## GeSb2Se4, sheet
rev-vdW-DF2 results
remark: doubtful: the gap is so narrow that the bands may be crossed or inverted
calculated lowest direct bandgap: 0.366 eV

## cubic Pt3ScB in Pm-3m
DFT-PBE results
mean atomic volume: 15 A^3/atom

## 8H-carborundum in P6_3mc, [1-100] axis strained uniaxially by +0.5%
GFN1-xTB (tight binding) results
mean atomic volume: 11 A^3/atom
observed: unstrained SiC (8-layer polytype, P63mc): volume 10.34 Å³/atom (diffraction)

## hexagonal Co3Mn3AsP2 in P-62m, +2.25% shear, axes [1-100] and [11-20]
PW91 results
Fermi-level density of states: 0.540 states/eV per atom
degree of spin polarisation around EF: -33.23 %
highest spin magnetic moment among all atomic sites: 2.847 Bohr magnetons

## monoclinic Cu5Pt in P2/m
EAM (force field) results
frequency of the lowest Γ-point optical mode (negative values denote imaginary frequencies): 75.96 cm⁻¹

## hexagonal niobium(III) nitride in P-62m
DFT-PBE results
average DOS within approximately ±0.2 eV of the Fermi level: 0.147 states/eV per atom
E − E(WC-type): -11.38 meV/atom

## trigonal Ga4Te2SeS in P3m1
optB86b-vdW results
formation energy: -0.4 eV/atom

## NiAs-type molybdenum mononitride in P6_3/mmc
DFT (LDA) results
average DOS within approximately ±0.2 eV of the Fermi level: 0.452 states/eV per atom
mean magnitude of the group velocity on the Fermi surface: 7.121 10⁵ m/s

## tetragonal Ti2SnPb3O9 in P4mm, (001)-plane biaxial strain: -1%
HSE03 results
calculated E_gap: 2.7 eV

## trigonal In3BN4 in P3m1
LAK results
formation energy: 0.1 eV/atom

## cubic Rh3O4 in Fd-3m
DFT-PBE results
crystal density: 7.511 g cm⁻³
⟨dNN⟩: 2.065 Å
a-axis lattice constant: 8.703 Å
average Rh-site bond length (first coordination sphere): 2.069 Å

## trigonal strontium metaantimonate in P-31m, constrained to the CaSb2O6 lattice
DFT-PBEsol results
⟨dNN⟩: 2.039 Å
average of the 6 shortest interatomic distances from the Sr site: 2.439 Å

## YInAl2N4 in C2/m
PET-OMAD-S (machine-learned potential) results
formation energy: -1.0 eV/atom

## monoclinic Zr5HfN6 in P2/m, (001)-plane biaxial strain: +2.4%
DFT-PBEsol results
calculated E_gap: 0.0 eV

## Ga3AlO6 in Cm, -3.6% uniaxial strain along [010], other dimensions held
DFT-PBE results
E_strained − E_unstrained: 15.77 meV/atom
uniaxial stress (tension positive): -13.20 GPa

## monoclinic Ni4Fe3 in C2/m, (100)-plane biaxial strain: -1%
DFT-PBE results
average DOS within approximately ±0.2 eV of the Fermi level: 0.961 states/eV per atom
degree of spin polarisation around EF: -65.12 %
highest spin magnetic moment among all atomic sites: 2.653 Bohr magnetons
E_strained − E_unstrained: 2.026 meV/atom
average of the two in-plane principal stresses (tension taken as positive): -2.971 GPa